Simulation summary

rock salt BaS in Fm-3m, biaxial ε∥ = +1.6%, (111) plane by DFT (PBEsol) -> mean atomic volume 32.4 Å³/atom [lab value: unstrained BaS (Fm-3m): volume 32.58 Å³/atom (diffraction)]
Ti3Nb in Pmmn, +0.75% shear strain between [100] and [010] by PET-OMat-S (machine-learned potential) -> strain energy 0.077 meV/atom, shear stress 0.173 GPa
InAl5As5Sb in Cm by B1WC -> computed energy band gap 1.73 eV
CIN in R3m, at 1 GPa by r2SCAN+D3(BJ)-ATM+SOC -> mh* (harmonic average over directions) 1.342 mₑ
SeTe in C2/m, biaxial ε∥ = -2%, (001) plane by optPBE-vdW -> mean atomic volume 31.6 Å³/atom
Ti2Co3Cu in R-3m by DFT (PBEsol) -> polycrystalline shear wave velocity 3.444 km/s, Debye temperature from elastic constants 498.9 K
Zn2SnSiP4 in I-4 by DFT (r2SCAN) -> mean atomic volume 20.7 Å³/atom
Tl3SO3F3 in R3 by DFT (PBEsol) -> median of the energy distribution of optical transitions 5.922 eV